Calculated properties

[PBEsol] zinc blende AlN doped with 8.33% Cr on the cation sites, unstressed, disorder represented by a single Al₄₄Cr₄N₄₈ quasirandom cell (remark: not checked against measurements): unit-cell edge length a = 4.384 Å
[HSE06] w-Al₀.₆₇Sc₀.₃₃N with Mg at 18.8% of the metal sites and charge-balancing vacancies at 6.25% of the N sites, unstressed, disorder represented by a single Al₂₃Sc₁₆Mg₉N₄₅ quasirandom cell (remark: not checked against measurements): unit-cell edge length a = 3.361 Å, lattice parameter c = 4.976 Å
[LDA] zinc blende AlN with Ca on 33.3% of the cation sites and V on 16.7% of the cation sites, stress-free, one quasi-random Al24Ca16V8N48 cell (remark: not checked against measurements): unit-cell edge length a = 4.610 Å
[PBEsol] Ni₂ZrAl in Fm3̄m, no. 225 (remark: the lattice has imaginary phonons at 295 K in one or more functionals): lattice parameter along the a axis = 6.0559 Å; vs measured: a = 6.123 Å (Cu2MnAl type)
[LDA] wurtzite AlN with Zn on 4.17% of the cation sites and Hf on 4.17% of the cation sites, stress-free, one quasi-random Al44Zn2Hf2N48 cell (remark: not checked against measurements): unit-cell edge length a = 3.114 Å, lattice parameter c = 4.963 Å
[r2SCAN] antiperovskite La₃InC: lattice parameter along the a axis = 5.255 Å; vs measured: a = 5.2 Å (powder X-ray diffraction)
[LDA] zinc blende ZnO with Sr on 16.7% of the cation sites, stress-free, one quasi-random Zn40Sr8O48 cell (remark: not checked against measurements): unit-cell edge length a = 4.622 Å
[PBEsol] layered hexagonal phase of GaN with a scandium cation fraction of 45.8%, constrained to stay flat, unstressed, disorder represented by a single Ga₂₆Sc₂₂N₄₈ quasirandom cell: unit-cell edge length a = 3.505 Å, lattice parameter c = 4.496 Å
[LDA] layered hexagonal phase of Al₀.₆₇Sc₀.₃₃N with a lanthanum cation fraction of 12.5%, constrained to stay flat, unstressed, disorder represented by a single Al₂₆Sc₁₆La₆N₄₈ quasirandom cell (remark: not checked against measurements): unit-cell edge length a = 3.567 Å, lattice parameter c = 4.308 Å
[r2SCAN] polar Pca2₁ phase of HfO₂ with 6.25 cat.% B and compensating vacancies on 1.56% of O sites, unstressed, disorder represented by a single Hf₃₀B₂O₆₃ quasirandom cell (remark: not checked against measurements): unit-cell edge length a = 5.237 Å, lattice parameter b = 5.060 Å, lattice parameter c = 5.039 Å
[r2SCAN] ZB Al₀.₆₇Sc₀.₃₃N:Be,O (2.08% of cations replaced by Be, 2.08% of anions by O), unstressed, disorder represented by a single Al₃₁Sc₁₆BeN₄₇O quasirandom cell (remark: not checked against measurements): unit-cell edge length a = 4.532 Å
[r2SCAN+rVV10] h-BN-like GaN with 12.5% Ti and 4.17% compensating vacancies on the cation sublattice, constrained to be planar, unstressed, disorder represented by a single Ga₄₀Ti₆N₄₈ quasirandom cell (remark: not checked against measurements): unit-cell edge length a = 3.323 Å, lattice parameter c = 4.610 Å